Simulation summary

1. cubic Y₃InC in Pm3̄m, no. 221: DFT-PBE volume 24 A^3/atom
2. tetragonal CoAg₂NiAl₄ in I4mm, no. 107: SevenNet-l3i5 (machine-learned potential) elastic modulus C44 28.73 GPa, isotropic Poisson ratio (VRH) 0.428, aggregate compressional wave velocity VP 5.023 km s⁻¹, vt (polycrystal) 1.781 km s⁻¹, Debye temperature derived from elastic moduli 250.4 K
3. monoclinic ZrSnS₂Se₂ in Pm, no. 6: PBE+D3(BJ) mass density 4.974 g/cm3, mean nearest-neighbour (NN) spacing 2.584 Å, cell parameter a 5.939 Å, cell parameter along the b axis 3.693 Å, cell length c 6.578 Å, β angle of the conventional unit cell 91.29 °
4. rhombohedral ordered K₀.₅Li₀.₅BiO₃ in R32, no. 155, under uniaxial strain of -2% in the [11̄00] direction: DFT (LDA) volume 13 A^3/atom
5. rocksalt GaTe: DFT-PBE volume 26 A^3/atom; vs experimental value: GaTe (C2/m): volume 29.94 Å³/atom (diffraction)
6. Cs2Pb2Cl3Br3 in P-4m2, +2% biaxial strain in the (001) plane: PET-OMAD-S (machine-learned potential) volume 39 A^3/atom
7. orthorhombic KMnInF₆ in Imma, no. 74: PBE+U cell parameter a 7.621 Å, cell parameter along the b axis 7.971 Å, cell length c 11.27 Å
8. laitakarite (Bi₄Se₃), biaxially strained by +1% in the (112̄0) plane: GFN1-xTB (tight binding) volume 28 A^3/atom; vs experimental value: unstrained Bi4Se3 (R-3m): volume 30.08 Å³/atom (diffraction)
9. rhombohedral AlPb in R3̄m, no. 166: optB86b-vdW average DOS within approximately ±0.2 eV of the Fermi level 0.475 states/eV per atom, average vF 12.23 10⁵ m/s
10. orthorhombic ordered Mo₀.₇₅W₀.₂₅Se₂ in Pmm2, no. 25, biaxially strained by -1.5% in the (010) plane: PBE+D3(BJ) maximum first-shell Se–neighbour separation r_max 2.524 Å, lattice strain Δd/d0 of the (010) planes 0.614 %
11. γ-MoC in P6̄m2, no. 187, at a pressure of 12 GPa: DFT-PBE change in cell volume -3.183 %
12. monoclinic SiC in Cm, no. 8, under uniaxial strain of +0.8% in the [010] direction: DFT (LDA) average DOS within approximately ±0.2 eV of the Fermi level 0.211 states/eV per atom